{"formula": "PdIr₂", "sg": "#139", "case": "(001) biaxial strain, ε∥ = -0.8%", "xc": "PBEsol", "unit-cell edge length a [Å]": 2.699, "c [Å]": 11.65}
{"formula": "filled skutterudite Fe₄LaP₁₂", "xc": "PBE", "unit-cell edge length a [Å]": 7.826, "observed": "a = 7.834 Å (single crystal, 300 K, synchrotron X-ray azimuthal scan)"}
{"formula": "rock salt TiN", "sg": "#225", "case": "fluorine replacing nitrogen (FN), 1 of 16 replaced", "xc": "PBEsol", "unit-cell edge length a [Å]": 4.226, "average distance from the dopant site to its 6 nearest neighbors [Å]": 2.299, "ΔV/V (per-atom volumes) [%]": 1.543}
{"formula": "Zn₂CdMgO₄", "sg": "#38", "xc": "PBEsol", "unit-cell edge length a [Å]": 3.316, "length of lattice vector b [Å]": 7.836, "c [Å]": 8.249, "calculated density [g/cc]": 5.136, "average nearest-neighbor distance [Å]": 1.986, "minimum nearest-neighbour distance [Å]": 1.962}
{"formula": "Zn₅S₄Se", "sg": "#82", "xc": "PBE", "unit-cell edge length a [Å]": 8.699, "c [Å]": 5.503}
{"formula": "RuNiSi2", "sg": "P21", "xc": "PBEsol", "unit-cell edge length a [Å]": 4.558, "length of lattice vector b [Å]": 4.603, "c [Å]": 4.561}
{"formula": "AlCuTi₂", "sg": "#65", "case": "zirconium replacing titanium (ZrTi), doped with 25% zirconium", "xc": "PBEsol", "unit-cell edge length a [Å]": 5.398, "length of lattice vector b [Å]": 7.811, "c [Å]": 2.936, "average distance from the dopant site to its 12 nearest neighbors [Å]": 2.800, "ΔV/V (per-atom volumes) [%]": 5.179}
{"formula": "famatinite (Cu₃SbS₄)", "case": "zinc replacing copper (ZnCu) (site 2 of 2), doped with 16.7% zinc", "xc": "r2SCAN", "unit-cell edge length a [Å]": 5.436, "c [Å]": 10.77, "ΔV/V (per-atom volumes) [%]": 2.732}
{"formula": "A-type Eu2O3", "sg": "P-3m1", "xc": "PBE", "unit-cell edge length a [Å]": 3.781, "c [Å]": 5.951, "calculated density [g/cc]": 7.933, "average nearest-neighbor distance [Å]": 2.344, "minimum nearest-neighbour distance [Å]": 2.274, "observed": "Eu2O3 (Ia-3): density = 7.42 g/cm³ (approximate)"}
{"formula": "SnSi7", "sg": "Pm", "xc": "PBE", "unit-cell edge length a [Å]": 7.935, "length of lattice vector b [Å]": 3.963, "c [Å]": 11.90}
{"formula": "BiSbTe₃", "sg": "#10", "xc": "PBE+D3(BJ)", "unit-cell edge length a [Å]": 7.509, "length of lattice vector b [Å]": 4.325, "c [Å]": 10.36, "calculated density [g/cc]": 7.258, "average nearest-neighbor distance [Å]": 3.053, "∠(a, c) of the conventional cell [deg]": 104.0}
{"formula": "Ni₃PdSi₄", "sg": "#6", "xc": "PBE", "unit-cell edge length a [Å]": 5.311, "length of lattice vector b [Å]": 3.371, "c [Å]": 5.789, "∠(a, c) of the conventional cell [deg]": 90.27}
{"formula": "NbLiS₃", "sg": "#148", "xc": "PBEsol", "unit-cell edge length a [Å]": 6.146, "c [Å]": 17.32}
{"formula": "GeSi₄", "sg": "#12", "xc": "PBE", "unit-cell edge length a [Å]": 12.96, "length of lattice vector b [Å]": 3.915, "c [Å]": 9.567}
{"formula": "Al₃Ga₂P₄As", "sg": "#8", "xc": "PBEsol", "unit-cell edge length a [Å]": 6.738, "length of lattice vector b [Å]": 3.891, "c [Å]": 16.03}
{"formula": "cubic Hf₃N₄", "case": "germanium replacing nitrogen (GeN), 1 of 16 replaced", "xc": "r2SCAN", "unit-cell edge length a [Å]": 6.801, "average distance from the dopant site to its 9 nearest neighbors [Å]": 2.549, "ΔV/V (per-atom volumes) [%]": 5.215}
{"formula": "GaTa₂Sc₂As", "sg": "#22", "xc": "PBE", "unit-cell edge length a [Å]": 5.281, "length of lattice vector b [Å]": 8.914, "c [Å]": 9.313, "calculated density [g/cc]": 9.036, "average nearest-neighbor distance [Å]": 2.730, "minimum nearest-neighbour distance [Å]": 2.641}
{"formula": "γ′-Co₃Ti", "case": "molybdenum replacing titanium (MoTi), 1 of 8 replaced", "xc": "PBEsol", "unit-cell edge length a [Å]": 3.523, "average distance from the dopant site to its 12 nearest neighbors [Å]": 2.484, "ΔV/V (per-atom volumes) [%]": -1.633}
{"formula": "face-centered cubic Ag", "xc": "PBE", "unit-cell edge length a [Å]": 4.146, "calculated density [g/cc]": 10.05, "average nearest-neighbor distance [Å]": 2.932, "minimum nearest-neighbour distance [Å]": 2.932, "observed": "a = 4.09 Å (fcc, in calcined multiphase oxide composite powder, XRD Rietveld refinement), density = 10524 kg/m³ (293 K, purest)"}
{"formula": "C14 Mg₂Sr", "case": "hafnium replacing strontium (HfSr), 1 of 12 replaced", "xc": "PBEsol", "unit-cell edge length a [Å]": 6.339, "c [Å]": 10.16, "average distance from the dopant site to its 16 nearest neighbors [Å]": 3.613, "ΔV/V (per-atom volumes) [%]": -3.242}
{"formula": "C15 Ni₂Ca", "case": "hafnium replacing calcium (HfCa), 1 of 8 replaced", "xc": "PBEsol", "unit-cell edge length a [Å]": 7.038, "average distance from the dopant site to its 16 nearest neighbors [Å]": 2.888, "ΔV/V (per-atom volumes) [%]": -1.360}
{"formula": "Sb4Se3Te3", "sg": "C2/m", "xc": "r2SCAN+D3(BJ)", "unit-cell edge length a [Å]": 20.16, "length of lattice vector b [Å]": 4.153, "c [Å]": 7.191, "calculated density [g/cc]": 6.143, "average nearest-neighbor distance [Å]": 2.886, "∠(a, c) of the conventional cell [deg]": 96.37}
{"formula": "Mn₂CsP₂", "sg": "#139", "case": "tellurium replacing phosphorus (TeP), 1 of 10 replaced", "xc": "PBE", "unit-cell edge length a [Å]": 3.833, "c [Å]": 15.03, "average distance from the dopant site to its 4 nearest neighbors [Å]": 2.553, "ΔV/V (per-atom volumes) [%]": 2.453}
{"formula": "NaH2N", "sg": "Fddd", "xc": "PBE", "unit-cell edge length a [Å]": 8.421, "length of lattice vector b [Å]": 8.726, "c [Å]": 11.03, "observed": "a = 8.061, b = 8.949, c = 10.456 Å (diffraction, on the paper's own axes)"}